Simulation summary

According to r²SCAN+rVV10, GaCCl6F [P-1] has a volume of 25.5 Å³ per atom.
Measurements on GaAlO3 (alloy, R-3c) find a band gap of 6.45 eV (film, XPS energy-loss onset). According to HSE06 hybrid DFT, GaAlO3 [R-3] has a computed least direct gap of 6.22 eV, a computed band gap with spin-orbit coupling of 6.08 eV, a density of 5.32 g/cm³ and an energy above competing phases of 19 meV/atom.
At the r2SCAN meta-GGA level, Re7Ir [P-3m1] shows a shear modulus of 198 GPa and a Young's modulus of 507 GPa.
According to r2SCAN meta-GGA, GeBPN4 [I212121] has a formation energy of -0.44 eV per atom.
According to DFT (PBEsol), K6Ca4Mn10Sn3Sb7 [P4mm] has a shear modulus of 20 GPa and a Young's modulus of 48 GPa.
At the Boltzmann equation in r²SCAN level, LaLu3Te6 [C2/m] (temperature: 300) shows a mean lattice thermal conductivity at 300 K by the Boltzmann equation in r2SCAN of 2.29 W/(m K), a lattice thermal conductivity in its worst direction at 300 K by the Boltzmann equation in r2SCAN of 1.73 W/(m K), a ratio of the best direction's lattice thermal conductivity to the worst's at 300 K by the Boltzmann equation in r2SCAN of 1.60, a mean width of the phonons, as a share of their frequency, at 300 K by the Boltzmann equation in r2SCAN of 1.20 % and a share of the lattice thermal conductivity that is tunnelling between modes at 300 K by the Boltzmann equation in r2SCAN of 4.00 %.
At the r²SCAN+rVV10 level, arsenopyrite-type OsAsS (temperature: 800) shows a lattice thermal conductivity along c at 800 K by the Boltzmann equation in r2SCAN of 14.29 W/(m K).
According to r²SCAN, from the optical spectrum, Y14N9S5 [R-3m] has a plasma energy of the free electrons of 3.64 eV.
At the r²SCAN+U level, Co2Ga2TiO8 [C2/m] shows a shear modulus of 94 GPa and a Young's modulus of 240 GPa.
At the r2SCAN meta-GGA level, K3LiGeO4 [Pbca] shows a net magnetic moment of 0.00 μB per atom.
According to r²SCAN+rVV10, GaAl2Si4As3 [R3m] has a formation energy of -0.29 eV per atom.
At the Boltzmann equation in the hybrid HSE06, with Ga's mass set to 192 level, BaGa2SnO6 [C2/m] (temperature: 300, mass of: Ga, mass: 192.0) shows a mean lattice thermal conductivity at 300 K by the Boltzmann equation in HSE06, with one element's mass changed of 5.19 W/(m K), a lattice thermal conductivity in its best direction at 300 K by the Boltzmann equation in HSE06, with one element's mass changed of 6.72 W/(m K), a lattice thermal conductivity in its worst direction at 300 K by the Boltzmann equation in HSE06, with one element's mass changed of 3.14 W/(m K), a ratio of the best direction's lattice thermal conductivity to the worst's at 300 K by the Boltzmann equation in HSE06, with one element's mass changed of 2.14, a mean lattice thermal conductivity with one isotope of each element at 300 K by the Boltzmann equation in HSE06, with one element's mass changed of 5.25 W/(m K) and a mean width of the phonons, as a share of their frequency, at 300 K by the Boltzmann equation in HSE06, with one element's mass changed of 2.44 %.
According to r2SCAN meta-GGA, the (10-10) Sc3Te2Se surface [R-3m] has a surface energy of 0.79 J/m².
According to r2SCAN meta-GGA, the (201) LiMg4HgSi surface [P4/mmm] has a surface energy of 0.79 J/m².
According to Meep, on r²SCAN+U with the gap of HSE06, CuPtO2 [Pmna] has a wire-grid extinction ratio at 365 nm of 18.1 dB and a wire-grid transmittance at 365 nm of 71 %.
At the r²SCAN with the gap of HSE06, with independent particles level, Pt5P5HS5Cl2 [Cc] shows a film's extinction coefficient k at 248 nm of 1.64 and a film's refractive index n at 248 nm of 2.78.